Computed values

PW91 gives MgCu2-type Al2Lu a frequency of the lowest Γ-point optical mode (negative values denote imaginary frequencies) of 111.8 cm⁻¹.
GGA-PBEsol predicts that a two-dimensional structure of As2Se3 (+0.8% biaxial strain in its plane) has an IP of 5.26 eV.
GGA-PBEsol gives tetragonal HgAg2I4 (-1.2% biaxial strain in the (001) plane) an a of 6.230 angstrom, a c-axis length of 12.82 angstrom, a ρ of 6.165 g cm⁻³, a mean nearest-neighbor separation of 2.791 angstrom, a shortest center-to-vertex distance in the Ag coordination polyhedron of 2.786 angstrom and a longest Ag bond length in the first coordination shell of 2.789 angstrom. Experimentally, unstrained HgAg2I4 (I-4) has a = 6.319, c = 12.606 Å (298 K, powder neutron diffraction) and a density of 6.02 g/cm³.
LDA gives Zn2MgS3 (space group P3m1) a frequency of the lowest Γ-point optical mode (negative values denote imaginary frequencies) of 61.25 cm⁻¹.
GGA-PBEsol gives ScGaN2 (space group P-4m2) (+4.5% uniaxial strain along [100]) an electron effective mass m* of 0.29 m₀.
PBE+U gives NiSeO3 (space group Pnma) an a of 5.943 angstrom, a b of 7.637 angstrom and a c-axis length of 5.011 angstrom.
GGA-PBEsol predicts that B2 AlCo (space group Pm-3m) has a formation energy per atom of -0.63 eV atom⁻¹. As measured, it has a formation enthalpy of -108 kJ/mol, or -0.559 eV/atom.
GGA-PBE gives rhombohedral BiFeO3 (space group R3c) (+0.5% biaxial strain in the (0001) plane) a maximum site-projected spin moment of 3.706 μB, an energy relative to the unstrained structure of 0.445 meV per atom and a direction-averaged in-plane stress σ_ip (positive for tension) of 1.349 GPa. In experiments on unstrained BiFeO3 (R3c), the ordered moment is 3.75 μB (for Fe).
HSE06@PBE gives AlInSb2 (space group R3m) (at 0.5 GPa) a calculated lowest direct bandgap of 0.857 eV.
GGA-PBE gives rock-salt TbN (+0.8% uniaxial strain along [111]) a magnetic moment of 3.03 Bohr magnetons per atom. In the lab, unstrained TbN (Fm-3m) shows a saturation moment per atom of 3.15 μB (0 K).
GGA-PBEsol gives rock-salt CsCl (space group Fm-3m) a mean atomic volume of 40.9 Å^3/atom. Measurements on it find a volume of 43.24 Å³/atom (diffraction).
GGA-PBE predicts that TaAgO3 (space group Pm-3m) (+4.5% biaxial strain in the (001) plane) has an electron effective mass m* of 0.32 m₀.
GGA-PBE predicts that SnTiSr2O6 (space group P4/mcc) has a ρ of 5.616 g cm⁻³, a mean nearest-neighbor separation of 2.120 angstrom, an a of 5.639 angstrom and a c-axis length of 8.143 angstrom.
r2SCAN+D3(BJ) predicts that Al3B5C (space group Amm2) (remark: doubtful: it includes the strain energy of another functional's geometry) has a formation energy per atom of 0.13 eV atom⁻¹.
LDA gives FeAuOSe (space group Cmme) a DOS near E_F (about ±0.4 eV) of 0.706 states/eV per atom and a maximum site-projected spin moment of 3.330 μB.
PBE+D3(BJ) gives gamma-GaSe a mean atomic volume of 24.6 Å^3/atom. Experimentally, GaSe (P63/mmc) has a volume of 24.13 Å³/atom (diffraction).
PW91 predicts that Hf3TiN4 (space group R-3m) (+2.4% biaxial strain in the (10-10) plane, other dimensions held) has a DOS near E_F (about ±0.2 eV) of 0.352 states/eV per atom.
GFN1-xTB (tight binding) gives SnSi5C6 (space group P3m1) (-1.5% uniaxial strain along [11-20]) a mean atomic volume of 11.5 Å^3/atom.
SevenNet-l3i5 (machine-learned potential) predicts that Zr3Mo2WN6 (space group P3m1) (remark: without LO-TO splitting) has a top zone-centre optical mode of 625 cm⁻¹.
GGA-PBEsol predicts that ZnCdO2 (space group P3m1) (-3% uniaxial strain along [0001]) has a frequency of the lowest Γ-point optical mode (negative values denote imaginary frequencies) of 32.72 cm⁻¹.
SevenNet-l3i5 (machine-learned potential) predicts that SnCdCu2S4 (space group P-3m1) (at 5 GPa) has a mean atomic volume of 21.8 Å^3/atom.
LDA predicts that WNbS2Se2 (space group P3m1) (remark: doubtful: it includes the strain energy of another functional's geometry) has a formation energy per atom of -0.92 eV atom⁻¹.
MACE-MPA-0 (machine-learned potential) gives WO3 (space group Pm-3m) (+2.4% uniaxial strain along [111], other dimensions held) an energy relative to the unstrained structure of 7.404 meV per atom and a stress along the uniaxial loading direction (positive for tension) of 6.816 GPa.
GGA-PBEsol predicts that Zr3HfN4 (space group R-3m) (on the lattice of HfTi3N4) has a mean nearest-neighbor separation of 2.136 angstrom and an average Zr-site bond length (6 nearest neighbors) of 2.151 angstrom.
LDA gives MgCdSe2 (space group I-42d) a mean atomic volume of 26.2 Å^3/atom.
SevenNet-0 (machine-learned potential) gives BaCuOF (space group P4/nmm) an elastic modulus C11 of 34.61 GPa, an elastic modulus C12 of 85.18 GPa, an elastic modulus C13 of 58.45 GPa, an elastic modulus C33 of 143.3 GPa and an elastic modulus C44 of -13.19 GPa.
rev-vdW-DF2 gives InGaNSb (space group R3m) (remark: doubtful) a mean Fermi speed of 10.66 10⁵ m/s.
HSE06@PBE gives GaTlS2 (space group I4/mcm) a calculated lowest direct bandgap of 1.248 eV. As measured, GaTlS2 (monoclinic, C2/c) has a smallest direct gap of 2.62 eV (single crystal, low temperature, exciton peak plus estimated exciton binding energy, exciton absorption).
r²SCAN gives ZnMgTe2 (space group R-3m) (remark: doubtful) a c-axis length of 20.34 angstrom.
PBE+U predicts that CrSrKO3 (space group Cmce) has an a of 5.653 angstrom, a b of 11.34 angstrom and a c-axis length of 12.59 angstrom.
GGA-PBEsol predicts that zinc-blende ZnS (space group F-43m) has an E − E(P63mc, form 1) of -1.10 meV per atom.
rVV10 predicts that SnSTe (space group P-6m2) (on the lattice of WSTe) has a mean nearest-neighbor separation of 2.806 angstrom and an average Sn-site bond length (6 nearest neighbors) of 2.896 angstrom.